{"compound": "r-BN", "space_group": "R3m, rhombohedral", "system": "(0001) in-plane biaxial strain of +1.5%, no out-of-plane cell relaxation", "method": "HSE", "calculated band gap [eV]": 5.30, "observed": "unstrained BN (3-layer polytype, R3m): optical gap 5.95 eV (8 K, micro-photoluminescence)"}
{"compound": "Ge3Sn2Se4Te", "space_group": "R3m", "method": "HSE", "calculated band gap [eV]": 0.51}
{"compound": "NbTi3C", "space_group": "Pm-3m, cubic", "method": "GGA-PBEsol", "atomic volume [Å³ per atom]": 14.6}
{"compound": "ZnRbP", "space_group": "P63/mmc, hexagonal", "method": "HSE", "calculated direct band gap [eV]": 1.450}
{"compound": "Li3SbS4", "space_group": "P-43m, cubic", "system": "+1% (001) biaxial strain", "method": "GGA-PBEsol", "wavenumber of the lowest-lying optical phonon at the Brillouin zone centre (negative if imaginary) [cm^-1]": 112.9}
{"compound": "ordered Ga2.5Al1.5N3As", "space_group": "P3m1, trigonal", "method": "HSEsol", "atomic volume [Å³ per atom]": 13.2}
{"compound": "Al2GaP2Sb", "space_group": "Imm2, orthorhombic", "method": "r²SCAN", "average electron effective mass [m₀]": 0.20}
{"compound": "Pd", "space_group": "Fm-3m", "system": "+1.6% biaxial strain in the (110) plane, other dimensions held", "method": "r²SCAN", "mean nearest-neighbour distance [angstrom]": 2.764, "shortest Pd nearest-neighbour distance [angstrom]": 2.764, "maximum first-shell bond length around palladium [angstrom]": 2.808}
{"compound": "Hf2CSb", "space_group": "P63/mmc", "method": "GGA-PBEsol", "remark": "without LO-TO splitting", "highest-frequency Γ mode without LO–TO splitting [cm^-1]": 581}
{"compound": "Na2MgSiTe4", "space_group": "I-42m", "system": "on the lattice of Na2MgSiSe4", "method": "HSE", "calculated band gap [eV]": 1.08}
{"compound": "Mn2CoAl", "space_group": "F-43m", "system": "+3% shear strain between [110] and [001]", "method": "r²SCAN", "remark": "doubtful: the run may have ended in a false, metastable or unconverged electronic or spin state", "magnetic moment per atom [Bohr magnetons per atom]": 2.00, "observed": "unstrained Mn2CoAl (F-43m): saturation moment per atom 0.4875 μB (polycrystal, 5 K, SQUID)"}
{"compound": "Cd2BaO3", "space_group": "P-3m1, trigonal", "method": "r²SCAN", "mean nearest-neighbour distance [angstrom]": 2.454, "a-axis length [angstrom]": 3.552, "lattice parameter c [angstrom]": 8.450, "mean distance between the barium site and the 6 closest atoms [angstrom]": 2.643}
{"compound": "Ni2PtFe", "space_group": "P4/mmm, tetragonal", "method": "SevenNet-0 (machine-learned potential)", "remark": "without LO-TO splitting", "highest-frequency Γ mode without LO–TO splitting [cm^-1]": 200}
{"compound": "SnAlAgSc", "space_group": "Pmmm, orthorhombic", "system": "keeping the ScAgGaSn lattice", "method": "GGA-PBEsol", "remark": "without LO-TO splitting", "highest-frequency Γ mode without LO–TO splitting [cm^-1]": 279}
{"compound": "Bi3InS6", "space_group": "R3m", "system": "+4.5% biaxial strain in the (0001) plane", "method": "r²SCAN+D4", "calculated direct band gap [eV]": 0.804}
{"compound": "Zr4PtNi", "space_group": "P4/mmm", "method": "r²SCAN+rVV10", "atomic volume [Å³ per atom]": 19.1}
{"compound": "Al6N2P3As", "space_group": "P3m1, trigonal", "method": "GGA-PBEsol", "atomic volume [Å³ per atom]": 17.2}
{"compound": "AuKRbP", "space_group": "P21/m, monoclinic", "method": "PET-OMAD-S (machine-learned potential)", "arithmetic mean of the Voigt and Reuss shear moduli [GPa]": 9.21, "VRH Young's modulus [GPa]": 24.09, "VRH Poisson's ratio": 0.308, "longitudinal wave speed cL in a polycrystal [km/s]": 2.550, "vt (polycrystal) [km/s]": 1.344, "Debye temperature from elastic constants [K]": 146.1}
{"compound": "HfS3", "space_group": "P21/m, monoclinic", "system": "-4.5% uniaxial deformation along [010]", "method": "HSE06+D3(BJ)", "calculated direct band gap [eV]": 1.569, "observed": "HfS3 (monoclinic ZrSe3-type, P21/m): smallest direct gap 2.3 eV (nanostructure, UV-vis-NIR absorption)"}
{"compound": "Hf2N2S", "space_group": "Immm", "system": "on the lattice of Hf2N2Se", "method": "HSE03", "calculated direct band gap [eV]": 2.987}
{"compound": "Cd4Mg2STe5", "space_group": "P3m1", "method": "r²SCAN+D3(BJ)-ATM", "E_form [eV per atom]": -0.76}
{"compound": "CuRhMo2", "space_group": "Pmmm, orthorhombic", "method": "LDA", "average DOS within approximately ±0.2 eV of the Fermi level [states/eV per atom]": 0.672, "Fermi velocity averaged over the Fermi surface [10⁵ m/s]": 4.541}
{"compound": "Ru7Nb", "space_group": "Cmm2, orthorhombic", "method": "r²SCAN", "crystallographic density Dx [g/cm³]": 11.87, "mean nearest-neighbour distance [angstrom]": 2.648, "a-axis length [angstrom]": 5.483, "lattice parameter b [angstrom]": 8.657, "lattice parameter c [angstrom]": 4.716, "mean distance between the niobium site and the 12 closest atoms [angstrom]": 2.714}
{"compound": "TiHf3CN3", "space_group": "Immm, orthorhombic", "method": "GGA-PBEsol", "average DOS within approximately ±0.2 eV of the Fermi level [states/eV per atom]": 0.303, "arithmetic mean of the Voigt and Reuss shear moduli [GPa]": 186.2, "VRH Young's modulus [GPa]": 455.3, "VRH Poisson's ratio": 0.223, "longitudinal wave speed cL in a polycrystal [km/s]": 6.632, "vt (polycrystal) [km/s]": 3.961}
{"compound": "Zn2OS", "space_group": "I-42d, tetragonal", "method": "GGA-PBEsol", "Debye temperature from elastic constants [K]": 370.0}
{"compound": "RhTi2", "space_group": "Fd-3m, cubic", "method": "r²SCAN", "calculated band gap [eV]": 0.00, "observed": "RhTi2 (phase not stated): band gap 0 eV (a metal, no gap)"}
{"compound": "ordered Rb2NaAs0.5P0.5", "space_group": "P-6m2, hexagonal", "method": "M08-HX", "calculated band gap [eV]": 2.21}
{"compound": "ordered Cd0.75Zn0.25Se0.25Te0.75", "space_group": "Pmm2, orthorhombic", "method": "r²SCAN", "hole effective mass mh* harmonically averaged over directions [m₀]": 0.222}
{"compound": "SnIrBaO6", "space_group": "P312, trigonal", "method": "r²SCAN", "remark": "not the ground state; without LO-TO splitting", "highest-frequency Γ mode without LO–TO splitting [cm^-1]": 702}
{"compound": "Ir2MoTi3", "space_group": "Cmmm, orthorhombic", "system": "+1% (001) biaxial strain", "method": "HSE", "wavenumber of the lowest-lying optical phonon at the Brillouin zone centre (negative if imaginary) [cm^-1]": 115.7}
{"compound": "LuLiC2O6", "space_group": "R-3, rhombohedral", "system": "+2.4% uniaxial deformation along [0001]", "method": "GGA-PBEsol", "strain energy [meV per atom]": 1.407, "uniaxial normal stress (compression negative) [GPa]": 1.786}
{"compound": "CrB-type YGe", "system": "(001) in-plane biaxial strain of +1.6%, no out-of-plane cell relaxation", "method": "HSEsol", "calculated band gap [eV]": 0.00, "observed": "unstrained YGe (Cmcm): band gap 0 eV (metallic, no gap)"}